{"compound": "bismuth selenide Bi₂Se₃", "system": "ultrathin sheet", "method": "HSE", "ionisation energy [eV]": 6.43}
{"compound": "B2 AlIr", "method": "rSCAN", "remark": "doubtful", "DOS within ~0.2 eV of EF [states/eV per atom]": 0.213, "mean Fermi velocity ⟨vF⟩ [10⁵ m/s]": 4.255}
{"compound": "wurtzite OZn", "space_group": "P6₃mc", "system": "+2.4% uniaxial strain along [0001]", "method": "Tersoff (force field)", "frequency of the lowest Γ-point optical mode (negative values denote imaginary frequencies) [cm⁻¹]": 20.18}
{"compound": "ordered NaBr₀.₂₅Cl₀.₇₅", "space_group": "Pm3̄m", "system": "+4.5% biaxial strain in the (001) plane", "method": "GGA-PBEsol", "mean atomic volume [Å³/atom]": 24.6}
{"compound": "dreyerite (BiO₄V)", "method": "GGA-PBE", "frequency of the lowest Γ-point optical mode (negative values denote imaginary frequencies) [cm⁻¹]": 63.07, "average ε∞": 5.673, "mean long-wavelength refractive index": 2.382, "birefringence (ne − no)": 0.358, "measured": "BiO4V (phase not stated): refractive index 2.45 (single crystal, at 670 nm, mean refractive index)"}
{"compound": "cubic AgBiCl₆Cs₂", "system": "-1.2% biaxial strain in the (111) plane", "method": "r²SCAN", "mean atomic volume [Å³/atom]": 31.2, "measured": "unstrained AgBiCl6Cs2 (Fm-3m): volume 31.43 Å³/atom (293 K, diffraction)"}
{"compound": "BGaP₂", "space_group": "I2₁2₁2₁", "method": "WC", "harmonic mean of the directional hole effective masses [mₑ]": 0.327}
{"compound": "Ta5NbC6", "space_group": "C2/m", "system": "-0.8% uniaxial strain along [100]", "method": "r²SCAN", "DOS within ~0.4 eV of EF [states/eV per atom]": 0.302, "energy relative to the unstrained structure [meV atom⁻¹]": 1.080, "axial stress under uniaxial loading (tensile positive) [GPa]": -3.979}
{"compound": "O₆PbSbTa", "space_group": "F4̄3m", "method": "GGA-PBE", "remark": "doubtful", "harmonic mean of the directional hole effective masses [mₑ]": 1.655}
{"compound": "Se₅TeZn₆", "space_group": "R3", "method": "PET-OMAD-S (machine-learned potential)", "remark": "without LO-TO splitting", "highest phonon wavenumber at q = 0 (without LO–TO splitting) [cm⁻¹]": 222}
{"compound": "ordered Mg₀.₅Zn₀.₅O", "space_group": "R3̄m", "system": "+1.5% biaxial strain in the (0001) plane", "method": "WC", "calculated electronic band gap [eV]": 2.25, "measured": "Mg0.5Zn0.5O (alloy): band gap 4.5 eV (film)"}
{"compound": "ordered Al₂S₁.₅Se₁.₅", "space_group": "P2/m", "system": "-0.75% uniaxial strain along [100]", "method": "PBEsol+D3(BJ)", "remark": "doubtful", "average electron effective mass [mₑ]": 0.29}
{"compound": "CHfNZr", "space_group": "Pm", "method": "GGA-PBEsol", "length of lattice vector a [Å]": 5.610, "unit-cell parameter b [Å]": 3.244, "c-axis length [Å]": 10.75, "crystal density [g/cm^3]": 10.19, "average nearest-neighbor distance [Å]": 2.271, "conventional-cell β [degrees]": 99.99}
{"compound": "zinc-blende SZn", "space_group": "F4̄3m", "system": "at 3 GPa", "method": "GW (G0W0 from PBEsol)", "calculated electronic band gap [eV]": 3.27, "measured": "SZn (sphalerite, F-43m) at ambient pressure: band gap 3.54 eV (298 K)"}
{"compound": "InGaN2", "space_group": "P-4m2", "system": "+3% uniaxial strain along [001]", "method": "GFN1-xTB (tight binding)", "frequency of the lowest Γ-point optical mode (negative values denote imaginary frequencies) [cm⁻¹]": 103.7}
{"compound": "indium gallium yttrium nitride In₂Ga₃YN₆", "space_group": "P3m1", "system": "-0.75% biaxial strain in the (0001) plane", "method": "PET-MAD-S 1.6+D3(BJ) (machine-learned potential)", "energy relative to the unstrained structure [meV atom⁻¹]": 1.342, "average in-plane stress (σxx + σyy)/2 (tensile > 0) [GPa]": -2.112}
{"compound": "thallium scandium titanium sulfide TlScTi₂S₆", "space_group": "Pmm2", "method": "r²SCAN", "calculated electronic band gap [eV]": 0.39}
{"compound": "zinc-blende GaN", "space_group": "F4̄3m", "system": "+1.5% uniaxial strain along [111]", "method": "GW (G0W0 from LDA)", "calculated minimum direct band gap [eV]": 2.632, "measured": "unstrained GaN (cubic, F-43m): band gap 3.3 eV"}
{"compound": "lithium nickel copper oxide Li₂NiCuO₄", "space_group": "P2/m", "method": "r²SCAN", "remark": "doubtful: it includes the strain energy of another functional's geometry", "formation energy from the elements [eV per atom]": -1.42}
{"compound": "hafnium molybdenum vanadium oxide HfMo₂VO₈", "space_group": "P4̄m2", "method": "optB88-vdW", "DOS within ~0.4 eV of EF [states/eV per atom]": 0.512, "spin polarization around the Fermi energy [%]": 18.70, "maximum local spin moment [μ_B]": 1.183}
{"compound": "Al2InGaS6", "space_group": "P-6m2", "system": "on the lattice of Sc2InGaS6", "method": "GGA-PBE", "calculated electronic band gap [eV]": 0.00}
{"compound": "N₂O₃Ti₃", "space_group": "Cm", "system": "-0.5% biaxial strain in the (010) plane", "method": "r²SCAN", "length of lattice vector a [Å]": 9.657, "unit-cell parameter b [Å]": 3.846, "c-axis length [Å]": 9.795, "crystal density [g/cm^3]": 4.010, "average nearest-neighbor distance [Å]": 1.934, "shortest N–neighbor distance in the first coordination shell [Å]": 1.967}
{"compound": "intermetallic MgAl", "space_group": "R3̄m", "method": "GGA-PBE", "crystal density [g/cm^3]": 2.177, "average nearest-neighbor distance [Å]": 2.990, "length of lattice vector a [Å]": 3.060, "c-axis length [Å]": 14.47, "⟨d⟩ from the Mg site to its 12 NNs [Å]": 3.025}
{"compound": "AlBGaN₃", "space_group": "P3m1", "method": "GGA-PBE", "average electron effective mass [mₑ]": 0.41}